Computed values

orthorhombic FeSi2, -3% (010) biaxial strain | DFT-PBEsol | directionally averaged hole effective mass (harmonic mean) 0.276 m0 | energy difference ΔE with respect to the unstrained lattice 29.58 meV per atom | average in-plane stress (σxx + σyy)/2 (tensile > 0) -13.75 GPa; vs measured: unstrained FeSi2 (Cmce): hole mass 0.9 m_e (multi-band fit to Udono's measured conductivity)
tetragonal In2CS in I-42d, #122, uniaxially strained by +4.5% along [110] | DFT (LDA) | directionally averaged hole effective mass (harmonic mean) 0.180 m0 | energy difference ΔE with respect to the unstrained lattice 12.01 meV per atom | uniaxial stress σ (positive in tension) 4.149 GPa
monoclinic InSe in C2/m, #12, -1.5% (100) biaxial strain | TASK | directionally averaged hole effective mass (harmonic mean) 0.373 m0; vs measured: unstrained InSe (hexagonal): hole mass 0.5 m_e (in the basal plane)
cubic CaMgYTaO6 in F-43m, #216 | optB86b-vdW | directionally averaged hole effective mass (harmonic mean) 1.135 m0
triclinic C4H12Br6O4Ta2 in P-1, #2, -1.5% (001) biaxial strain | r2SCAN+D3(BJ) (remark: doubtful) | directionally averaged hole effective mass (harmonic mean) 4.457 m0
monoclinic C6H9N3S2 in P2_1, #4, +1.2% (001) biaxial strain | r2SCAN+D3(BJ) (remark: doubtful) | directionally averaged hole effective mass (harmonic mean) 7.650 m0
CO2 in Pbcn | HSE06+D3 (remark: doubtful) | directionally averaged hole effective mass (harmonic mean) 3.579 m0
rhombohedral CsSe3Cl in R3m, #160 | DFT-PBEsol (remark: doubtful) | directionally averaged hole effective mass (harmonic mean) 2.731 m0
tetragonal Cs2ZrClBr5 in I4mm, #107 | DFT-HSE06 (remark: doubtful) | directionally averaged hole effective mass (harmonic mean) 1.459 m0
cubic Cs2NaGaBr6 in Fm-3m, #225, keeping the Cs2NaInBr6 lattice | DFT-HSE06 (remark: doubtful) | directionally averaged hole effective mass (harmonic mean) 1.485 m0
orthorhombic KCO2H in Cmcm, #63, +2% (100) biaxial strain | DFT-PBEsol | directionally averaged hole effective mass (harmonic mean) 2.180 m0 | optical transition energy (median) 11.76 eV | energy difference ΔE with respect to the unstrained lattice 0.721 meV per atom | average in-plane stress (σxx + σyy)/2 (tensile > 0) 0.639 GPa
Zr4Fe2Pt2SbAs3 in C2, -3% biaxial strain in the (100) plane | DFT-r2SCAN | directionally averaged hole effective mass (harmonic mean) 1.432 m0 | energy difference ΔE with respect to the unstrained lattice 28.93 meV per atom | average in-plane stress (σxx + σyy)/2 (tensile > 0) -8.532 GPa